ordered In0.75Al0.25As0.5Sb0.5 [No. 156] by MACE-MPA-0 (machine-learned potential) -> G_H 19.42 GPa, modulus of elasticity (Hill average) 50.92 GPa, elastic constant C11 69.85 GPa, elastic constant C12 35.06 GPa, elastic constant C13 26.03 GPa, elastic constant C33 91.87 GPa
tetragonal TiIr by GGA-PBEsol -> average DOS within approximately ±0.2 eV of the Fermi level 0.979 states/eV per atom, Fermi velocity averaged over the Fermi surface 4.312 10⁵ m/s
Ge2ZnO2Cl2 [No. 12] by RPA@r²SCAN -> formation energy from the elements -1.23 eV/atom
HfTaS2Se2 [No. 164] by r²SCAN+rVV10 -> lowest zone-center optical phonon frequency (negative if imaginary) 23.60 cm⁻¹
GeMgSe2 [Cmc21] by TM (remark: doubtful: the gap is so narrow that the bands may be inverted) -> directionally averaged hole effective mass (harmonic mean) 0.494 m₀
Nb3MoAl2C2 [No. 156] by r2SCAN meta-GGA -> bulk modulus B 188 GPa
BiMn2F9 [No. 164] by HSE06 hybrid DFT -> magnetization M 0.67 μB/atom
Ti3Co7 [No. 12], at 5 GPa by r2SCAN meta-GGA -> average DOS within approximately ±0.2 eV of the Fermi level 0.862 states/eV per atom
Ag2FeSiS4 [Pc], spins up-up-down-down by GGA-PBEsol -> average DOS within approximately ±0.4 eV of the Fermi level 0.330 states/eV per atom, largest local magnetic moment (spin contribution) 3.094 Bohr magnetons, energy referenced to the calculation started from parallel spins -11.90 meV per Fe atom
BaNbO3 [P63/mmc] by SevenNet-l3i5 (machine-learned potential) -> V/N 14.8 Å^3/atom; vs experiment: BaNbO3 (Pm-3m): volume = 13.18 Å³/atom (diffraction)
Li4TiS4 [No. 121] by GGA-PBEsol -> volumetric mass density 1.887 g cm⁻³, ⟨d_NN⟩ 2.342 Å, length of lattice vector a 5.830 Å, c 10.56 Å, mean bond length between the Ti site and its 4 nearest neighbours 2.240 Å
In2P2SnO8 [P-3] by HSEsol -> computed energy gap 3.76 eV
Pb5Bi2O2 [No. 123] by GGA-PBEsol -> V/N 26.2 Å^3/atom
Nd2CuO4 [No. 139] by GGA-PBEsol -> length of lattice vector a 3.895 Å, c 11.75 Å, volumetric mass density 7.751 g cm⁻³, ⟨d_NN⟩ 2.148 Å; vs experiment: a = 3.94, c = 12.15 Å (tetragonal), density = 7.3 g/cm³ (tetragonal)
Sr2Al2O5 [Immm] by HSE06 hybrid DFT -> computed energy gap 3.78 eV
Au5Ge [No. 155] by r2SCAN meta-GGA (remark: without LO-TO splitting) -> highest phonon wavenumber at q = 0 (without LO–TO splitting) 137 cm⁻¹
Mg2Si [No. 225] by RPA@r²SCAN -> formation energy from the elements -0.22 eV/atom; vs experiment: formation enthalpy = -67 kJ/mol, or -0.23 eV/atom
HfZr2MoN4 [No. 5] by r2SCAN meta-GGA -> average DOS within approximately ±0.4 eV of the Fermi level 0.284 states/eV per atom
Cu3TeF8 [C222] by GGA-PBEsol -> formation energy from the elements -1.46 eV/atom
Ni7SnAl4 [No. 164] by PBEsol+DMFT -> computed energy gap 0.00 eV
CoPt4Ni3 [I4/mmm] by GGA-PBEsol -> formation energy from the elements -0.09 eV/atom
ordered Nb3Mo0.25W0.75 [No. 139], -0.5% biaxial strain in the (001) plane by r2SCAN meta-GGA -> length of lattice vector a 9.184 Å, c 6.538 Å, volumetric mass density 10.61 g cm⁻³, ⟨d_NN⟩ 2.815 Å, distance from molybdenum to the closest atom in its first coordination shell 2.814 Å, maximum first-shell bond length around molybdenum 2.814 Å
Ga2Al4N3As3 [No. 8], +2% uniaxial strain along [010] by GGA-PBEsol -> V/N 16.1 Å^3/atom
CaAg2GeS4 [No. 121], -1% uniaxial strain along [001] by HSE06 hybrid DFT -> V/N 21.8 Å^3/atom